Computed values

compound	space group	case	method	result	observed
B2 RuTa	Pm-3m	-	GGA-PBEsol	density ρ 15.12 g/cm3; average nearest-neighbor distance 2.720 Å; unit-cell edge length a 3.140 Å; mean Ta-site bond distance (CN = 8) 2.720 Å	a = 3.187 Å (diffraction); RuTa (L1_0, P4/mmm): density 14.83 g/cm³
orthorhombic Hf2S6Zr	Immm	-	GGA-PBEsol	density ρ 6.046 g/cm3; average nearest-neighbor distance 2.664 Å; unit-cell edge length a 4.362 Å; length of lattice vector b 6.168 Å; c 13.08 Å; mean S-site bond distance (CN = 4) 2.671 Å	-
β-tin Si	I41/amd	-	GGA-PBE	density ρ 3.023 g/cm3; average nearest-neighbor distance 2.491 Å; unit-cell edge length a 4.799 Å; c 2.679 Å; mean Si-site bond distance (CN = 6) 2.554 Å	Si (diamond cubic, Fd-3m): density 2329 kg/m³ (298 K)
cubic C6La	Pm-3m	-	r²SCAN	density ρ 4.698 g/cm3; average nearest-neighbor distance 1.553 Å; unit-cell edge length a 4.209 Å; mean C-site bond distance (CN = 5) 1.904 Å	-
tetragonal CoFe4Ni5	P4/mmm	-	GGA-PBEsol	density ρ 8.965 g/cm3; average nearest-neighbor distance 2.451 Å; unit-cell edge length a 2.451 Å; c 17.76 Å; mean Ni-site bond distance (CN = 12) 2.471 Å	-
tetragonal Al3Cu2Ni	P4/mmm	-	GGA-PBEsol	density ρ 5.918 g/cm3; average nearest-neighbor distance 2.513 Å; unit-cell edge length a 2.905 Å; c 8.866 Å; mean Ni-site bond distance (CN = 14) 2.664 Å	-
cubic SrF2	Fm-3m	-2.25% biaxial strain in the (001) plane	GGA-PBEsol	density ρ 4.472 g/cm3; average nearest-neighbor distance 2.475 Å; distance from fluorine to the closest atom in its first coordination shell 2.475 Å; maximum distance from F to its first-shell neighbors 2.475 Å; (001) out-of-plane strain 1.779 %	unstrained SrF2 (Fm-3m): density 4.24 g/cm³ (293 K)
Ga2AlAs3	P3m1	-	GGA-PBEsol	density ρ 4.764 g/cm3; average nearest-neighbor distance 2.451 Å; unit-cell edge length a 4.007 Å; c 9.806 Å; mean Ga-site bond distance (CN = 4) 2.453 Å	-
cubic AlCr4CuS8	F-43m	-	GGA-PBE	density ρ 3.729 g/cm3; average nearest-neighbor distance 2.320 Å; unit-cell edge length a 9.961 Å; mean Al-site bond distance (CN = 4) 2.294 Å	a = 9.941 Å (300 K, synchrotron powder XRD)
orthorhombic GeO2Pb	Cmc21	-	GGA-PBE	density ρ 7.413 g/cm3; average nearest-neighbor distance 1.990 Å; unit-cell edge length a 4.957 Å; length of lattice vector b 5.133 Å; c 10.98 Å; mean Pb-site bond distance (CN = 5) 2.560 Å	-
layered CoLiO2	R-3m	P = 10 GPa	GGA-PBEsol	density ρ 5.450 g/cm3; average nearest-neighbor distance 1.923 Å; mean Co-site bond distance (CN = 4) 1.889 Å	CoLiO2 (α-NaFeO2 type, R-3m) at ambient pressure: density 5.1 g/cm³ (theoretical (X-ray) density)
NaCrSe2	R-3m	-	GGA-PBEsol	density ρ 4.786 g/cm3; average nearest-neighbor distance 2.637 Å; unit-cell edge length a 3.719 Å; c 20.24 Å; mean Se-site bond distance (CN = 3) 2.530 Å	a = 3.732, c = 20.396 Å (300 K, diffraction)
B2NSb	R3m	-	GGA-PBE	density ρ 5.367 g/cm3; average nearest-neighbor distance 1.787 Å; unit-cell edge length a 3.243 Å; c 16.04 Å; mean Sb-site bond distance (CN = 4) 2.183 Å	-
orthorhombic Nb2O13Pb4Sn2	Imm2	-	GGA-PBEsol	density ρ 8.132 g/cm3; average nearest-neighbor distance 2.068 Å; unit-cell edge length a 7.453 Å; length of lattice vector b 7.528 Å; c 10.63 Å; mean Nb-site bond distance (CN = 5) 1.972 Å	-
monoclinic Br3Cl3Cu2K2	Cm	-	GGA-PBEsol	density ρ 3.690 g/cm3; average nearest-neighbor distance 2.517 Å; unit-cell edge length a 11.80 Å; length of lattice vector b 6.758 Å; c 6.245 Å; lattice angle β of the conventional cell 94.70 deg	-
monoclinic Mg3O6SnZn2	Cm	-	GGA-PBEsol	density ρ 4.493 g/cm3; average nearest-neighbor distance 1.990 Å; unit-cell edge length a 17.42 Å; length of lattice vector b 3.323 Å; c 5.345 Å; lattice angle β of the conventional cell 91.83 deg	-
monoclinic AsBr8Ta	P2/m	-	PBE+D3(BJ)	density ρ 4.997 g/cm3; average nearest-neighbor distance 2.518 Å; unit-cell edge length a 6.030 Å; length of lattice vector b 7.419 Å; c 6.664 Å; lattice angle β of the conventional cell 93.80 deg	-
WN	C2/m	-	GGA-PBEsol	density ρ 15.37 g/cm3; average nearest-neighbor distance 2.066 Å; unit-cell edge length a 4.082 Å; length of lattice vector b 3.925 Å; c 5.447 Å; lattice angle β of the conventional cell 101.7 deg	WN (phase not stated): density 15940 kg/m³
tetragonal RhRuTi2	P4/mmm	-	GGA-PBEsol	density ρ 8.726 g/cm3; average nearest-neighbor distance 2.646 Å; unit-cell edge length a 4.295 Å; c 3.092 Å; mean Ti-site bond distance (CN = 8) 2.646 Å	-
B2 AlNi	Pm-3m	-	GGA-PBE	density ρ 5.876 g/cm3; average nearest-neighbor distance 2.505 Å; unit-cell edge length a 2.893 Å; minimum pair distance r_min around Ni sites 2.505 Å	density 5.9 g/cm³ (298 K), a = 2.881 Å (B2)
hexagonal CdSe	-	-	r²SCAN	density ρ 5.492 g/cm3; average nearest-neighbor distance 2.657 Å; unit-cell edge length a 4.344 Å; c 7.084 Å; mean Se-site bond distance (CN = 4) 2.659 Å	density 5.66 g/cm³ (cadmoselite, wurtzite type, X-ray density), a = 4.3, c = 7.002 Å (wurtzite)
cubic S2Zr	Fm-3m	-	r²SCAN	density ρ 4.213 g/cm3; average nearest-neighbor distance 2.709 Å; unit-cell edge length a 6.256 Å; mean S-site bond distance (CN = 4) 2.709 Å	S2Zr (hexagonal, P-3m1): density 3.87 g/cm³
HfSi3C2Ge2	Pm	-	GGA-PBE	density ρ 5.870 g/cm3; average nearest-neighbor distance 2.075 Å; unit-cell edge length a 5.167 Å; length of lattice vector b 3.069 Å; c 7.706 Å; lattice angle β of the conventional cell 90.44 deg	-
cubic BiFeO3	Pm-3m	-	GGA-PBEsol	density ρ 9.452 g/cm3; average nearest-neighbor distance 2.058 Å; unit-cell edge length a 3.802 Å; mean Fe-site bond distance (CN = 6) 1.901 Å	BiFeO3 (R3c): density 8.37 g/cm³